Simulation summary

| Formula | Symmetry | System | Method | Remark | Result | observed |
|---|---|---|---|---|---|---|
| (0 1 0) orthorhombic FeTe2 surface | - | 15.4 Å film | rSCAN | doubtful: it includes the strain energy of another functional's geometry | surface formation energy 0.95 J/m^2 | - |
| GeSi3 | #42 | P-for-Si substitution (next to 1 Ge and 3 Si), 4.17% P | DFT (PBE) | - | a-axis length 3.895 Å; b-axis lattice constant 9.532 Å; cell parameter along the c axis 9.662 Å; average bond length at the dopant site (4 nearest neighbors) 2.380 Å; volume change per atom -0.326 % | - |
| (11-20) TiCrC2 surface | #166 | 7.3 Å film | PET-OMAD-S (machine-learned potential) | - | surface formation energy 2.96 J/m^2 | - |
| (0 1 0) Pt2AuAg surface | #12 | 5.6 Å film | DFT (PBEsol) | - | surface formation energy 1.85 J/m^2 | - |
| GaSb | - | - | DFT (PBEsol) | - | Voigt–Reuss–Hill shear modulus 26.79 GPa; aggregate Young's modulus Y (VRH) 67.93 GPa; elastic stiffness coefficient c11 76.17 GPa; elastic stiffness coefficient c12 34.98 GPa; elastic stiffness coefficient c44 31.95 GPa; Poisson's ratio ν_H in the Hill approximation 0.268 | shear modulus = 34.2 GPa (isotropic average of measured elastic constants), Young's modulus = 76 GPa (cubic, 298 K), C11 = 88.4 GPa (at 298 K, from ultrasonic wave velocities), C12 = 40.4 GPa (single crystal, 298 K, adiabatic), C44 = 43.16 GPa (298 K, ultrasonic wave velocities), Poisson's ratio = 0.31 (zincblende) |
| (0 0 1) CoB surface | #62 | 5.8 Å film | DFT (PBE) | - | vacuum work function 5.03 eV | - |
| NaCl-type NaBr | - | - | DFT (PBEsol) | - | a-axis length 5.915 Å; density 3.302 g cm⁻³; ⟨d_NN⟩ 2.958 Å; average nearest-neighbor distance around Br (CN = 6) 2.958 Å | a = 5.96 Å (cubic, single crystal), density = 3.205 g/cm³ (rock salt, 295 K, X-ray density) |
| In4PSb3 | #38 | - | DFT (PBEsol) | - | volume per atom 32.2 Å³/atom | - |
| PbSiGeSn | #25 | - | PET-OMAD-S (machine-learned potential) | - | volume per atom 29.1 Å³/atom | - |
| GaAlN2 | #156 | Zn-for-Al substitution, 25% Zn | DFT (PBEsol) | - | calculated maximum gap around the Fermi energy 2.506 eV; calculated energy separation between the highest filled and lowest empty states 0.000 eV | - |
| (11-20) PtCoO2 surface | #166 | 5.6 Å film | SevenNet-0 (machine-learned potential) | - | surface formation energy 0.59 J/m^2 | - |
| Y2Ti2GeSi | #99 | - | DFT (PBE) | - | average DOS within approximately ±0.4 eV of the Fermi level 1.031 states/eV per atom | - |